Calculated properties

rhombohedral magnesium sulfide (space group R3m); vdW-DF-C09 (remark: without LO-TO splitting); highest-frequency Γ mode without LO–TO splitting: 372 cm^-1; vs expt.: MgS (Fm-3m): highest zone-centre phonon 240 cm⁻¹ (infrared spectroscopy)
trigonal B3N2As (space group P3m1); BEEF-vdW; cell volume per atom: 8.5 Å³/atom
wurtzite ZnTe (space group P63mc), +2.4% shear strain between [11-20] and [0001]; r2SCAN meta-GGA; E(ε) − E(0): 1.073 meV/atom; shearing stress: 0.503 GPa
monoclinic CdAg2SiSe3Te (space group Cm), biaxially strained by +3% in the (100) plane, cell otherwise fixed; HSE06 hybrid DFT; theoretical energy band gap: 1.06 eV
RuB2 (space group Pmmn), -0.5% biaxial strain in the (010) plane; TPSS; DOS within ~0.2 eV of EF: 0.199 states/eV per atom
rhombohedral RuLa2Ca (space group R-3m); DFT (PBEsol); cell volume per atom: 33.9 Å³/atom
Ta2HfB6 (space group P6/mmm); DFT (PBEsol); min. optical phonon freq. at Γ (imag. as negative): 165.5 cm^-1; ab-plane electron-phonon resistivity at 300 K: 7.556 μΩ cm; phonon contribution to the c-axis resistivity at 300 K: 7.348 μΩ cm; electron-phonon coupling strength λ: 0.473; average distance an electron travels between collisions at 300 K: 11.44 nm
SrTeO4 (space group P2/c); HSE06 hybrid DFT; theoretical energy band gap: 3.58 eV
orthorhombic Cu2Rh2ScHfSi4 (space group C222); HSE06 hybrid DFT; DOS within ~0.4 eV of EF: 0.414 states/eV per atom
trigonal SnCdTeO6 (space group P312); BEEF-vdW (remark: without LO-TO splitting); highest-frequency Γ mode without LO–TO splitting: 633 cm^-1
RbAgH2I4 (space group I222); MN12-SX; theoretical energy band gap: 3.35 eV
monoclinic YTeH (space group C2/m); PBE0-1/3+SOC; theoretical direct gap Eg,dir: 2.067 eV